Simulation summary

When Tl$_4$MnRu$_3$O$_{14}$ (R-3m) is calculated with DFT (r2SCAN), the largest atomic moment is 2.65 μB, the magnetisation is 0.13 T and the lead of parallel spins over the best other order is -23 meV per magnetic atom. When Ta$_9$S$_5$ (Aem2) is calculated with DFT (r2SCAN), the bulk modulus is 142 GPa. When O on N's site in Zn2InSbN4 (I-4) is calculated with derived from HSE06, and from a hydrogen-like model (on r2SCAN+rVV10's band mass), and from the study of a defect (r2SCAN+rVV10, against HSE06's band edges), the formation energy of the ionised donor at the conduction-band bottom is 0.43 eV. We ran DFT (r2SCAN) on Sr$_4$Bi$_2$Te(100) (I-42d) and found that its surface energy is 0.5 J/m2. We ran DFT (r2SCAN) on Ca$_4$Sm$_6$Pt$_6$H (P-31m) (ISPIN = 1) and found that its density is 9.44 g/cm³ and its states at Fermi level is 0.473 per eV per atom. We ran DFT (r2SCAN) on FeB-type manganese monoboride and found that its volume is 8 Å³/atom. In experiments on it, the volume is 8.59 Å³/atom (300 K, diffraction). We ran DFT (r2SCAN) on Cu$_{17}$AlP$_9$(100) (I-4m2) and found that its work function is 4.9 eV. When the (11-20) surface of YAlO3 (P63cm) is calculated with DFT (r2SCAN), the semilocal electron affinity is 1.41 eV and the semilocal ionisation energy is 6.11 eV. We ran r2SCAN+rVV10 on ZnSeO4 (Pnma) and found that its magnetic moment is 0.0 μB/atom. When CuIn2Al2F15 (P-1) is calculated with r2SCAN+rVV10, the bulk modulus is 44 GPa. We ran DFT (r2SCAN) on ordered PdIn$_{0.75}$Ga$_{0.25}$Sb (P-43m) and found that its formation energy is -0.4 eV/atom. We ran r2SCAN+rVV10 on Cs$_2$PdTe$_2$(110) (Immm) and found that its ionization potential is 3.2 eV.